[N12] Mn5Pd (P-3m1) (remark: doubtful): mean atomic volume = 11.2 Å^3/atom
[LDA+U] rock-salt zinc oxide (Fm-3m), +0.75% uniaxial strain along [001]: mean atomic volume = 8.8 Å^3/atom; vs lab value: unstrained ZnO (P63mc): volume 11.90 Å³/atom (298 K, diffraction)
[r²SCAN] Zn6SnSiNF (F-43m): enthalpy of formation = 0.16 eV atom⁻¹
[PET-OMAD-S+D3(BJ) (machine-learned potential)] Sc6S2Se2Te5 (C2/m), at 1.5 GPa: mean atomic volume = 23.5 Å^3/atom
[PET-OMAD-S (machine-learned potential)] V3C (Pmmn): enthalpy of formation = -0.35 eV atom⁻¹
[r²SCAN] SrPtGe3 (I4mm), -1.5% biaxial strain in the (001) plane: unit-cell parameter a = 4.446 angstrom, lattice parameter c = 10.27 angstrom, theoretical density = 8.191 g/cm3, average nearest-neighbour interatomic distance = 2.650 angstrom, smallest first-neighbour distance of germanium = 2.476 angstrom, distance from Ge to its farthest first-shell neighbor = 2.689 angstrom; vs lab value: unstrained SrPtGe3 (I4mm): a = 4.486, c = 10.136 Å (X-ray powder diffraction)
[PBEsol+D3] C5H5BrClN (Pca21), at 1 GPa: electron band mass = 3.95 m_e
[PET-OMat-S (machine-learned potential)] Sr2PdI (P21/m): mean atomic volume = 34.4 Å^3/atom
[r²SCAN+rVV10] Pb3CdS2Se2 (R3m) (remark: doubtful: it includes the strain energy of another functional's geometry): enthalpy of formation = -0.69 eV atom⁻¹
[r²SCAN+SOC] HfSn3O8 (P422): computed direct band gap = 2.218 eV
[MACE-MPA-0 (machine-learned potential)] Sc5C (R-3m): lowest optical-branch frequency at the BZ center (negative for an imaginary mode) = 57.96 cm^-1
[r²SCAN] WTi2Si2C5 (R3m): DOS within ~0.2 eV of EF = 0.325 states/eV per atom
[PET-OMAD-S (machine-learned potential)] ZrCd2Sb (I-4m2), on the lattice of ZrZn2Sb: bulk modulus = 183 GPa
[RPA@PBEsol] Co2CuAl (P4/mmm) (remark: doubtful: it includes the strain energy of another functional's geometry): enthalpy of formation = -0.11 eV atom⁻¹
[PBEsol+D3(BJ)] BaSrCa2Zn2N4 (Amm2) (remark: doubtful: it includes the strain energy of another functional's geometry): enthalpy of formation = -0.65 eV atom⁻¹
[r²SCAN+D3(BJ)] AgAuB2O4 (C2): unit-cell parameter a = 6.078 angstrom, cell parameter along the b axis = 8.618 angstrom, lattice parameter c = 4.060 angstrom, theoretical density = 6.479 g/cm3, average nearest-neighbour interatomic distance = 1.632 angstrom, lattice angle β of the conventional cell = 109.8 °
[PBEsol+DMFT] HfVZr3S10 (P3m1): computed bandgap energy = 0.00 eV
[PET-OMat-S (machine-learned potential)] Sc5PdGa4 (P4/mmm): mean atomic volume = 18.8 Å^3/atom
[r²SCAN] MgZrPd2 (Fm-3m): mean atomic volume = 17.3 Å^3/atom
[PET-MAD-S 1.6+D3(BJ) (machine-learned potential)] Bi6Se4S2Te3 (P-1): mean atomic volume = 30.1 Å^3/atom
[r²SCAN] NiPd5In4 (C2/m), on the lattice of NiAu5In4: average nearest-neighbour interatomic distance = 2.737 angstrom, Pd-site bond distance averaged over the first neighbor shell = 2.836 angstrom
[GGA-PBEsol] Hg3CdS2Se2 (Cmm2): mean atomic volume = 27.0 Å^3/atom
[DD-PBE0] monoclinic gadolinium niobate (remark: doubtful: the k-points may have missed a band edge, or a crossing of bands): computed bandgap energy = 5.40 eV; vs lab value: band gap 4.93 eV (monoclinic fergusonite, powder, UV-vis diffuse reflectance)
[r²SCAN] GeBiSbS4, 2D form: electron band mass = 0.17 m_e